Calculated properties

* manganese iron germanide (Mn₂FeGe) (F-43m): r2SCAN reflectance at a wavelength of 450 nm 51 %, reflectance at a wavelength of 550 nm 51 %, reflectance at a wavelength of 633 nm 53 %, reflectance at a wavelength of 650 nm 53 %
* magnesium rhodium silicide (MgRh₂Si₂) (I4/mmm): r2SCAN DOS at the Fermi level 0.35 per eV per atom
* Hf-W-Zn compound Hf₄WZn₃ (P4/mmm): r2SCAN interband ε2 at 0.5 eV 58, interband ε2 at 0.75 eV 35, interband ε2 at 1 eV 23, interband ε2 at 1.25 eV 26, interband ε2 at 1.5 eV 22, interband ε2 at 2 eV 21
* Pt6Cu5B (Immm): r2SCAN per-atom electron population of the occupied Pt(5d) states 9.1, Pt 5d-band center vs. EF (occupied states) -3.31 eV, per-atom electron population of the occupied Cu(3d) states 9.7, Cu 3d-band center vs. EF (occupied states) -2.38 eV, per-atom electron population of the occupied B(2p) states 2.5, B 2p-band center vs. EF (occupied states) -5.15 eV
* SrV₂TeO₈ (C2/m): r2SCAN volume 15.6 A^3/atom [lab value: SrV2TeO8 (P-1): volume 14.86 Å³/atom (293 K, diffraction)]
* Nb₃SI₃Br₃Cl (P3m1): r2SCAN+SOC valence-band spin splitting 41 meV, spin-splitting parameter α of the valence band 0.15 eV Å, CB spin splitting 0.00 meV
* Sr-Ca-Zn compound Sr₂Ca₃Zn₄ (P2₁/c): r2SCAN elastic constant C11 37.4 GPa, elastic constant C12 25.8 GPa, elastic constant C13 23.5 GPa, elastic constant C22 38.8 GPa, elastic constant C23 21.1 GPa, elastic constant C33 32.3 GPa
* Sr2Ir3AuSb4 (P-4m2): r2SCAN σ_abs/V for a small spherical nanoparticle in water at λ = 400–700 nm 26 μm²/μm³, σ_abs/V for a small spherical nanoparticle in water at λ = 700–1350 nm 7.3 μm²/μm³
* SbAsTe3 (C2/m): r2SCAN+rVV10 elastic constant C46 7.6 GPa
* MnPd14Cu (P4/mmm): r2SCAN+SOC MAE per unit volume -0.29 MJ/m³, magnetocrystalline anisotropy energy -0.43 meV per magnetic atom, magnetization due to electron spin 0.42 T
* SrMg2Cu2 (C2/m): r2SCAN bare conduction-electron plasma energy Ep 5.29 eV, smallest principal Drude plasma energy ħω_p 4.27 eV, first (lowest) plasmon energy 9.29 eV, quasi-static Q_LSPR (−ε1/ε2) at 633 nm 1.8, fraction of incident sunlight absorbed by an opaque specimen 24 %, luminous transmittance of a 10 nm thick film 46 %
* Ti-Fe-Al compound Ti₃Fe₈Al (R3m): r2SCAN average Ti Bader charge 1.29 e, average Fe Bader charge -0.60 e, average Al Bader charge 0.90 e